First-principles data

When cubic intermetallic W3Cu (Pm-3n) is calculated with EAM (force field), the volume is 16 Å³ per atom.

When tetragonal CaPtTe (calcium platinum telluride) (I41md) is calculated with r²SCAN, the volume is 25 Å³ per atom.

When tetragonal intermetallic AuCu (I41/amd) is calculated with r²SCAN, the volume is 15 Å³ per atom. When AuCu (P4/mmm) is measured, the volume is 14.39 Å³/atom (diffraction).

We ran PBEsol on cubic intermetallic MnCo3 (Pm-3m) and found that its volume is 10 Å³ per atom.

We ran PET-OMat-S (machine-learned potential) on tetragonal intermetallic TaMo7 (P4/mmm) and found that its volume is 16 Å³ per atom.

When orthorhombic SiZr2TiO8 (Cmm2) is calculated with MACE-MPA-0 (machine-learned potential), the volume is 11 Å³ per atom.

When LiFeF4 (Cmmm) (+1.6% uniaxial strain along [100]) is calculated with r²SCAN+rVV10, the volume is 11 Å³ per atom.

When Ir3Au (R-3m) (+2% biaxial strain in the (0001) plane) is calculated with PBEsol, the volume is 15 Å³ per atom.

When orthorhombic intermetallic AlMo5 (Cmmm) is calculated with PBEsol, the volume is 15 Å³ per atom.

When tetragonal intermetallic MnCo4 (I4/m) is calculated with HISS (remark: doubtful: it relaxed to a cell whose proportions differ from the given one's by over 8%), the volume is 13 Å³ per atom.

When rhombohedral K3RbCdAs2 (potassium rubidium cadmium arsenide) (R3m) is calculated with r²SCAN, the volume is 40 Å³ per atom.

We ran rigid-ion Morse (force field) on Sc2ZnGeO6 (R3) and found that its volume is 11 Å³ per atom.

We ran MACE-MPA-0 (machine-learned potential) on AlSc2In (Pmmm) and found that its volume is 21 Å³ per atom.

We ran PBEsol on tetragonal AgCu2PS4 (I-42m) and found that its volume is 18 Å³ per atom.

When orthorhombic YTeO (Cmce) is calculated with PBEsol, the volume is 20 Å³ per atom.

We ran r²SCAN on orthorhombic LaFe2C2 (lanthanum iron carbide) (Fmmm) and found that its volume is 12 Å³ per atom.

We ran r²SCAN on monoclinic Pb2SiS4 (P21/m) and found that its volume is 25 Å³ per atom. In experiments on Pb2SiS4 (P21/c), the volume is 24.43 Å³/atom (diffraction).

When BaGaH5 (P21) is calculated with LDA (remark: doubtful: this method may have relaxed the cell to another structure than the given one), the volume is 12 Å³ per atom.

We ran r²SCAN on monoclinic K2CdGeS4 (C2) and found that its volume is 27 Å³ per atom.

We ran PBEsol on HfZr3Hg2 (P4mm) and found that its volume is 22 Å³ per atom.

We ran r²SCAN+rVV10 on Pb2SSe (I41/amd) (at 1 GPa) and found that its volume is 27 Å³ per atom.

We ran PBEsol on SbTeSe (C2/m) and found that its volume is 29 Å³ per atom.

We ran PBEsol on orthorhombic AlHBr (Immm) and found that its volume is 21 Å³ per atom.

We ran r²SCAN on hexagonal intermetallic YAg2Al3 (P6/mmm) and found that its volume is 19 Å³ per atom.

When orthorhombic TlAlNP (Pmc21) is calculated with PET-OMAD-S (machine-learned potential), the volume is 18 Å³ per atom.

We ran PBE0 on monoclinic MgCd2Zn4O7 (magnesium cadmium zinc oxide) (Cm) (+0.5% biaxial strain in the (001) plane) and found that its volume is 11 Å³ per atom.

When tetragonal intermetallic MgZr4Ag (P4/mmm) is calculated with HSE06, the volume is 23 Å³ per atom.

We ran r²SCAN on rhombohedral In4PBiSb2 (R3m) and found that its volume is 34 Å³ per atom.

When tetragonal AcCuOTe (P4/nmm) is calculated with r²SCAN, the volume is 22 Å³ per atom.

We ran HSE03 on orthorhombic Ag4Si (silver silicide) (Cmmm) and found that its volume is 18 Å³ per atom.

When triclinic intermetallic CoPt2Pd (P-1) is calculated with PBEsol, the volume is 14 Å³ per atom.

When rhombohedral ZnSnF6 (zinc tin fluoride) (R-3) (-1.5% biaxial strain in the (0001) plane) is calculated with PBEsol, the volume is 13 Å³ per atom. As measured, unstrained ZnSnF6 (R-3) has a volume of 13.55 Å³/atom (diffraction).